Computed values

[PBEsol] Pt₃Pd₄Ge₄ (P3m1): cell volume per atom = 16.2 Å³ per atom
[r2SCAN] SrNiSO₆ (P312): cell volume per atom = 11.5 Å³ per atom
[EAM (force field)] Co4Pt5Ni (P2/m): cell volume per atom = 12.8 Å³ per atom
[PET-OMat-S (machine-learned potential)] BeNaAgSiSe₄ (C2): cell volume per atom = 23.6 Å³ per atom
[PET-MAD-S 1.6 (machine-learned potential)] ScAgO₂ (P6₃/mmc): cell volume per atom = 13.8 Å³ per atom
[r2SCAN] Ag₂ZnGa₂S₅ (Cm), (001) biaxial strain, ε = -1.5%: cell volume per atom = 20.8 Å³ per atom
[HSE06] CuGa₄AlTe₈ (P4̄2m), +1.5% uniaxial deformation along [001]: cell volume per atom = 30.6 Å³ per atom
[HSE06] germanium dioxide (GeO₂) (C2/m), -0.5% uniaxial deformation along [001]: cell volume per atom = 21.8 Å³ per atom; vs lab value: unstrained GeO2 (P42/mnm): volume = 9.21 Å³/atom (diffraction)
[rVV10] C₃H₃BrN₂S₃ (P2₁/m), (001) biaxial strain, ε = -0.5%: cell volume per atom = 15.9 Å³ per atom
[r2SCAN] ordered Sn₀.₈Ge₀.₂Te (I4), (001) biaxial strain, ε = +2%: cell volume per atom = 32.9 Å³ per atom
[SevenNet-l3i5 (machine-learned potential)] TiCo₆Al₅ (Cmmm): cell volume per atom = 11.9 Å³ per atom
[PET-OMAD-S (machine-learned potential)] CaMgPd₂Si₂ (P3̄m1), -0.5% uniaxial deformation along [112̄0]: cell volume per atom = 17.7 Å³ per atom